Simulation summary

| Compound | Symmetry | Case | Functional | Result | experiment |
|---|---|---|---|---|---|
| MnNaAs | P4/nmm, No. 129 | lattice parameters set to NaMnP values | AM05 | density of states within about 0.2 eV of the Fermi energy 0.540 states/eV per atom; spin polarisation in the vicinity of the Fermi level 17.18 %; largest on-site spin moment 1.676 μB | unstrained MnNaAs (PbFCl type, P4/nmm): ordered moment 4.01 μB (for Mn, extrapolated to 0 K) |
| L12 ScPt3 | Pm-3m | - | r²SCAN+rVV10 | atomic volume 15.7 Å^3/atom | volume 15.50 Å³/atom (diffraction) |
| PtIrSi2 | P21/m, No. 11 | (010) biaxial strain, ε = +0.5% | PET-MAD-S 1.6 (machine-learned potential) | energy relative to the unstrained structure 0.757 meV per atom; average in-plane stress (tensile positive) 1.664 GPa | - |
| tausonite (STO) | - | at 4 GPa | PET-MAD-S 1.6 (machine-learned potential) | lowest zone-centre optic mode frequency (negative when imaginary) 75.07 cm^-1 | - |